Calculated properties

| compound | symmetry | case | measured | method | remark | highest zone-center phonon frequency [cm⁻¹] |
|---|---|---|---|---|---|---|
| PbMgGeO4 | Pmc2_1, No. 26 | at the lattice parameters of CdPbGeO4 | - | GGA-PBEsol | without LO-TO splitting | 502 |
| Zn4S2SeTe | I-42m, No. 121 | - | - | DFT-LDA | without LO-TO splitting | 308 |
| C5N4 | R3c, No. 161 | at p = 0.5 GPa | - | HSE06+D3 | without LO-TO splitting | 2451 |
| CdSr2I6 | P-31m, No. 162 | at p = 3 GPa | - | HSE06+D3 | without LO-TO splitting | 158 |
| ScLi2RbSb2 | P-3m1, No. 164 | - | - | SG4 | without LO-TO splitting | 422 |
| Nb6CN5 | Amm2, No. 38 | - | - | GGA-PBEsol | without LO-TO splitting | 738 |
| Al2InW | I4/mmm, No. 139 | - | - | MACE-MPA-0 (machine-learned potential) | without LO-TO splitting | 244 |
| AuY2O2 | I4/mmm, No. 139 | - | - | MACE-MPA-0 (machine-learned potential) | without LO-TO splitting | 473 |
| Cu2GeSe2Te | Imm2, No. 44 | - | - | PET-MAD-S 1.6 (machine-learned potential) | without LO-TO splitting | 254 |
| Ga2CdS4 | P-42m, No. 111 | - | Ga2CdS4 (I-4): highest zone-centre phonon 363 cm⁻¹ (single crystal, room-temperature Raman) | HSE03 | without LO-TO splitting | 352 |
| Sc3SiTe2 | Immm, No. 71 | - | - | r²SCAN | without LO-TO splitting | 335 |
| Zr4Si2CN | P-3m1 | -2.25% biaxial strain in the (0001) plane, other dimensions held | - | HSE | without LO-TO splitting | 617 |